Simulation summary

1. SrAuO2 (R-3m): PBEsol volume per atom 19.5 Å³/atom
2. PtZn7Ni (Fmm2): MACE-MPA-0 (machine-learned potential) volume per atom 14.0 Å³/atom
3. Sc6Cu2Ga3Sn (I4mm): r2SCAN density ρ 5.337 g cm⁻³, mean nearest-neighbour distance 2.860 Å, lattice constant a 4.611 Å, c 21.21 Å, Cu-site bond length averaged over the 8 nearest neighbours 2.801 Å
4. Y2Ni6AlTl3 (C2/m), (100) biaxial strain, ε = +1%: PET-OMat-S (machine-learned potential) strain energy per atom 1.390 meV atom⁻¹, average in-plane stress (tensile positive) 1.254 GPa
5. Ga2Al2NAs3 (Cm): PET-OMat-S (machine-learned potential) formation enthalpy -0.39 eV atom⁻¹
6. CrRh3 (Pm-3m): PBEsol+DMFT long-time d-shell moment in the paramagnet (maximum over sites) 1.977 μB, largest instantaneous d-shell magnetic moment 2.826 μB, quasi-particle mass in units of the bare band mass 2.876
7. Ca3V2O8 (C2/m), ε_[010] = -2.25%, uniaxial: PET-OMat-S (machine-learned potential) volume per atom 13.6 Å³/atom
8. Ca5Au4Tl (P4/mmm): PBEsol volume per atom 23.8 Å³/atom
9. hexagonal La2O2S (P-3m1), (0001) biaxial strain, ε = +3%: PBEsol minimum optical phonon frequency ω_min at the Γ point (imaginary modes negative) 102.4 cm-1
10. Ge3SiC4 (P-6m2), under uniaxial strain of +2% in the [11-20] direction, other dimensions fixed: r2SCAN+rVV10 effective mass of electrons 0.37 mₑ
11. CrFeIr2 (Pmmm): r2SCAN (remark: doubtful: it relaxed to a cell whose proportions differ from the given one's by over 8%) formation enthalpy -0.09 eV atom⁻¹
12. Cd4ZnSeTe4 (Cm): PET-MAD-S 1.6 (machine-learned potential) minimum optical phonon frequency ω_min at the Γ point (imaginary modes negative) 30.67 cm-1
13. CrCo2Sn (Fm-3m): MACE-MPA-0 (machine-learned potential) (remark: without LO-TO splitting) ω_max(Γ) 192 cm-1
14. C10H5ClF2As2OS (P-1): HSE06+D3(BJ) calculated energy band gap 2.71 eV
15. CBrN (Imm2): LDA calculated Eg^dir 4.947 eV
16. BiF4 (P1): PET-MAD-S 1.6+D3(BJ) (machine-learned potential) volume per atom 14.5 Å³/atom
17. InGaPSb (R3m), -3% uniaxial strain along [11-20]: PBEsol strain energy per atom 4.883 meV atom⁻¹, uniaxial stress σ (positive in tension) -1.573 GPa
18. VIr4Co3 (I4/mmm): LDA net magnetization 0.30 μB per atom
19. BaTi2InO6 (Cm): r2SCAN density ρ 4.663 g cm⁻³, mean nearest-neighbour distance 1.960 Å, lattice constant a 9.381 Å, b-axis lattice constant 5.700 Å, c 6.660 Å, angle β between the conventional lattice vectors a and c 117.4 degrees
20. CuGaSeTe (R3m): HSE06 calculated energy band gap 0.00 eV [measured: CuGaSeTe (I-42d): band gap 1.4 eV (film, optical transmittance and reflectance)]
21. Ca2Ru3O8 (C2/m): PBEsol longitudinal wave velocity of the polycrystalline aggregate 6.307 km s⁻¹, shear sound speed (polycrystalline) 3.064 km s⁻¹, elastic Debye temperature θD 446.2 K
22. ZrTeSe4 (C2/m), (100) biaxial strain, ε = -3%: LDA volume per atom 24.6 Å³/atom
23. Ce4Pt3GeIn2 (Amm2): PBEsol volume per atom 22.5 Å³/atom
24. Mo3Sb (Pm-3n), +2% biaxial strain in the (001) plane: MS-B86bl density of states within about 0.2 eV of the Fermi energy 0.707 states/eV per atom
25. LuCr2AlO6 (R3): TASK maximum local spin moment 3.075 μB
26. HfZrTiN2 (Cm): r2SCAN+rVV10 (remark: doubtful: it includes the strain energy of another functional's geometry) formation enthalpy -1.74 eV atom⁻¹
27. KNaMnCl6 (P312): HSE06 net magnetization 0.33 μB per atom
28. Y2FeC2 (C2/m), ferromagnetic: PBEsol net magnetization 0.12 μB per atom
29. YScGa6 (P4/mmm): HSE06 calculated energy band gap 0.00 eV
30. LiMgIr4Sn4 (Pmm2), biaxially strained by +1.5% in the (001) plane, cell otherwise fixed: PBEsol density of states within about 0.2 eV of the Fermi energy 0.445 states/eV per atom, average in-plane stress (tensile positive) 4.240 GPa
31. Hf2Se (P6_3/mmc): PET-MAD-S 1.6 (machine-learned potential) bulk modulus K 103 GPa
32. Pb2Zn2STe3 (R3m): r2SCAN volume per atom 33.6 Å³/atom